Computed values

Task: estimate the DFT-r2SCAN result for K2WO4 [C2/m].
Answer: atomic volume 18.3 Å3/atom
When it is measured, the volume is 18.36 Å³/atom (diffraction).

Task: estimate the DFT-PBEsol result for GaAl2P3 [P3m1].
Answer: atomic volume 20.4 Å3/atom

Q: What does DFT-PBE give for Nb5Sb4 [I4/m]?
A: The atomic volume is 21.5 Å3/atom.
Experimentally, it has a volume of 21.02 Å³/atom (diffraction).

Q: What does MACE-MPA-0 (machine-learned potential) give for ScAlO3 (scandium orthoaluminate) [Cm]?
A: The atomic volume is 10.8 Å3/atom.
Measurements on ScAlO3 (Pnma) find a volume of 9.30 Å³/atom (283 K, diffraction).

Q: What does DFT-PBEsol give for TiVSi2 [Immm]?
A: The atomic volume is 13.4 Å3/atom.

Task: estimate the DFT-r2SCAN result for SiO2 (silicon dioxide) [C2221].
Answer: atomic volume 14.9 Å3/atom
Experiment gives it a volume of 15.08 Å³/atom (diffraction).

Q: What does DFT-PBE give for AlIn2GaTe4 [I222]?
A: The atomic volume is 31.3 Å3/atom.

Q: What does rev-vdW-DF2 give for FeGa2S4 (iron thiogallate) [P-3m1]?
A: The atomic volume is 19.9 Å3/atom.
In the lab, FeGa2S4 (P-3m1) shows a volume of 19.91 Å³/atom (diffraction).

Task: estimate the DFT-PBE result for ScInN2 [P-4m2].
Answer: atomic volume 15.3 Å3/atom

Q: What does PET-OMat-S (machine-learned potential) give for HfN (hafnium mononitride) [P63mc]?
A: The atomic volume is 14.8 Å3/atom.
When HfN (Fm-3m) is measured, the volume is 11.53 Å³/atom (diffraction).

Task: estimate the PET-OMat-S (machine-learned potential) result for Ge4Bi3SbTe10 [Pm].
Answer: atomic volume 33.7 Å3/atom

Task: estimate the DFT-PBEsol result for NaCl-type tin(II) selenide.
Answer: atomic volume 26.3 Å3/atom
Measurements on it find a volume of 27.27 Å³/atom (diffraction).

Q: What does PET-OMAD-S+D3(BJ) (machine-learned potential) give for TeSe [C2]?
A: The atomic volume is 26.0 Å3/atom.

Q: What does DFT-PBEsol give for InAl5As6 [P3m1] (remark: doubtful)?
A: The atomic volume is 23.7 Å3/atom.

Q: What does MACE-MPA-0 (machine-learned potential) give for Al3Ni [Pm-3m]?
A: The atomic volume is 13.8 Å3/atom.

Q: What does DFT-r2SCAN give for BaPb3 [Pm-3m]?
A: The atomic volume is 33.3 Å3/atom.

Task: estimate the DFT-r2SCAN result for Nb2O5 (niobia) [P2/m].
Answer: atomic volume 13.8 Å3/atom
When Nb2O5 (C2/c) is measured, the volume is 11.91 Å³/atom (diffraction).

Task: estimate the PET-OMat-S (machine-learned potential) result for PdSe2 (palladium diselenide) [Pa-3].
Answer: atomic volume 20.6 Å3/atom
In experiments on PdSe2 (Pbca), the volume is 21.20 Å³/atom (diffraction).

Task: estimate the MACE-MPA-0 (machine-learned potential) result for HfSnO4 [P-421m].
Answer: atomic volume 12.6 Å3/atom

Task: estimate the PBEsol+D3 result for Ge3Sn3N8 [Pm].
Answer: atomic volume 14.4 Å3/atom

Q: What does PET-OMAD-S+D3(BJ) (machine-learned potential) give for CuAlI4 [C2/m]?
A: The atomic volume is 27.5 Å3/atom.

Task: estimate the PET-OMat-S+D3(BJ) (machine-learned potential) result for Bi7SbTe12 [R3m].
Answer: atomic volume 33.6 Å3/atom

Task: estimate the rev-vdW-DF2 result for WSeTe [P-3m1].
Answer: atomic volume 23.1 Å3/atom

Q: What does PET-MAD-S 1.6 (machine-learned potential) give for layered perovskite SRO214?
A: The atomic volume is 13.6 Å3/atom.
As measured, it has a volume of 13.75 Å³/atom (diffraction).